DFT results

Task: estimate the HISS result for a (112̄0)-oriented surface of CaCdPH (P6₃mc) (t_film = 10.5 Å).
Answer: calculated E_g^dir 2.437 eV

Task: estimate the HSE06 result for Hf₆FeNi (I4/mmm).
Answer: calculated band-gap energy 0.0 eV

Q: What does LDA give for Fe substituting for Ta in TaMoS4 (R3m) (1 in 4)?
A: The density of states within about 0.4 eV of the Fermi energy is 0.180 states/eV per atom.

Task: estimate the PBEsol result for a neutral missing Cu atom in CsCuSe₄ (P2₁2₁2₁) (48 atoms per supercell) (remark: doubtful).
Answer: net magnetic moment of the simulation cell (spin only) 0.320 μB and largest local spin magnetic moment μ_spin 0.033 μB

Q: What does PBEsol give for Ag₂AlBSe₄ (I4̄)?
A: The bulk modulus B is 72 GPa.

Q: What does r²SCAN give for Fe₂Pd₈Ag (C2/m)?
A: The bulk modulus B is 168 GPa.

Task: estimate the r²SCAN+rVV10 result for Fe on the vanadium site in zircon-type LuVO₄ (I4₁/amd) (1 out of 6).
Answer: substitution energy E_sub 6.0 eV

Q: What does HSE06 give for a (101̄0)-oriented surface of BaPd₂Au (R3̄m) (t_film = 6.7 Å)?
A: The work function φ is 3.1 eV.

Q: What does HISS+SOC give for the (001) surface of PbSeO4 (P21/c) (10.5 Å film)?
A: The calculated E_g^dir is 5.449 eV.
In experiments on bulk PbSeO4 (P21/c), the band gap is 4.3 eV (powder, diffuse reflectance).

Q: What does PBEsol give for Hf on the Nb site in Ti₂NbSn (P4₂/mmc) (1 out of 8)?
A: The density of states within about 0.4 eV of the Fermi energy is 1.383 states/eV per atom.

Task: estimate the r²SCAN result for V₅Al₃ (I4̄m2).
Answer: mean atomic volume 14 Å^3/atom

Task: estimate the HSEsol result for a (100)-oriented surface of MgLaCu₂Al (I4̄m2) (t_film = 4.1 Å).
Answer: work function φ 3.0 eV

Q: What does HSE06+D3(BJ) give for Ta₂CSb₂ (R3̄m)?
A: The density of states within about 0.2 eV of the Fermi energy is 0.357 states/eV per atom.

Task: estimate the HSEsol result for the (0001) surface of Fe3Si (P63/mmc) (4.1 Å film).
Answer: density of states within about 0.2 eV of the Fermi energy 0.370 states/eV per atom, degree of spin polarisation around E_F -13.69 % and largest local spin magnetic moment μ_spin 3.019 μB

Task: estimate the r²SCAN result for a (110)-oriented surface of ordered Ba₀.₅Sr₁.₅Cu (C2/m) (t_film = 12.5 Å).
Answer: work function φ 2.5 eV

Q: What does PBEsol give for Sr2PtNiO6 (R-3)?
A: The elastic stiffness c44 is 55.15 GPa, the ν (Hill average) is 0.360, the longitudinal wave speed c_L in a polycrystal is 5.571 km s⁻¹, the transverse elastic wave velocity in the polycrystal is 2.606 km s⁻¹ and the Debye temperature from elastic constants is 386.4 K.

Task: estimate the r²SCAN result for Co on the Pt site (site 1 of 4) in Pt₉ZnIn₂ (P4/mmm) (1 out of 18).
Answer: density of states within about 0.4 eV of the Fermi energy 0.647 states/eV per atom, degree of spin polarisation around E_F 0.97 %, net magnetic moment of the simulation cell (spin only) 1.913 μB and largest local spin magnetic moment μ_spin 2.101 μB

Q: What does r²SCAN give for Zr₉Mo₄O₃ (P6₃/mmc)?
A: The E_form is -1.2 eV per atom.

Q: What does vdW-DF give for a neutral missing Nb atom in rhombohedral LiNbO₃ (R3c) (40 atoms per supercell)?
A: The net magnetic moment of the simulation cell (spin only) is 5 μB and the largest local spin magnetic moment μ_spin is 1.077 μB.

Task: estimate the r²SCAN+rVV10 result for TaOI₂ (C2/m).
Answer: calculated E_g^dir 1.262 eV

Task: estimate the HSE06 result for PdAu2Cu2Zn2 (C2/m).
Answer: density of states within about 0.4 eV of the Fermi energy 0.244 states/eV per atom

Q: What does vdW-DF2 give for a (101̄0)-oriented surface of ordered ZrNi₂In₀.₅Ga₀.₅ (P3̄m1) (t_film = 3.6 Å)?
A: The work function φ is 4.1 eV.

Task: estimate the HSE06 result for BaSnNb₂O₈ (C2/m).
Answer: min. internuclear distance 1.770 angstrom

Q: What does PBEsol give for a neutral O vacancy in LaFe4Cu3O12 (Im-3) (40-atom cell, from the pure elements) (remark: doubtful)?
A: The formation enthalpy is 2.8 eV.